First-principles data

- RbAg₂SbTe₃ (Cm): r2SCAN+rVV10 cell volume per atom 31.6 Å³ per atom
- ErMo₂Al₃Si (Fmm2): r²SCAN cell volume per atom 16.4 Å³ per atom
- BaAu₂Se₂ (I4₁/amd): r2SCAN+rVV10 cell volume per atom 28.9 Å³ per atom
- CsVO₂F₂ (Amm2): r²SCAN cell volume per atom 16.0 Å³ per atom
- orthorhombic bismuth triselenide: r2SCAN+D3 cell volume per atom 28.4 Å³ per atom [lab value: volume 28.11 Å³/atom (diffraction)]
- AgBi2O2I3 (P21/m): r2SCAN+rVV10 cell volume per atom 27.1 Å³ per atom
- BaPbVI₆ (R3): PBE cell volume per atom 47.2 Å³ per atom
- Na₂Ti₃O₆ (C2/m): r²SCAN cell volume per atom 11.5 Å³ per atom
- EuNi₁₂B₆ (R-3m): PBE cell volume per atom 10.3 Å³ per atom [lab value: volume 10.27 Å³/atom (diffraction)]
- Pt6BeB (Fm-3m), no spin: r²SCAN cell volume per atom 17.5 Å³ per atom
- BaMn₄Sn₂ (P4₂/mnm): r²SCAN cell volume per atom 23.1 Å³ per atom
- BeSiO₃ (Pbcm): r2SCAN0 cell volume per atom 10.3 Å³ per atom
- GaSe₆Br₃ (C2/m): r2SCAN+D4 cell volume per atom 34.0 Å³ per atom
- SeO₃Cl₂ (Cm): r2SCAN+D4 cell volume per atom 23.4 Å³ per atom
- Pb₂MgF₆ (P2₁/c): HSE06 cell volume per atom 14.4 Å³ per atom
- BaUIr₂ (R-3m): HSE06 cell volume per atom 26.6 Å³ per atom
- Ta3SBr7 (Cm): r2SCAN+rVV10 cell volume per atom 25.0 Å³ per atom
- AgP₄Br (P2₁): r²SCAN cell volume per atom 23.1 Å³ per atom
- La₃SbSe₃ (P222₁): HSEsol cell volume per atom 27.2 Å³ per atom
- MnO(OH)₂ (manganous acid) (Cm): r2SCAN+U+rVV10 cell volume per atom 8.1 Å³ per atom
- ilmenite-type sodium manganese trichloride: r²SCAN cell volume per atom 23.2 Å³ per atom [lab value: volume 23.36 Å³/atom (diffraction)]
- LuAg₂Al (Fm-3m): r²SCAN cell volume per atom 18.8 Å³ per atom
- RaAlGeH (P3m1): r2SCANh cell volume per atom 22.8 Å³ per atom
- V₂O₂(OH)₃ (Cm): r2SCAN+U+rVV10 cell volume per atom 8.5 Å³ per atom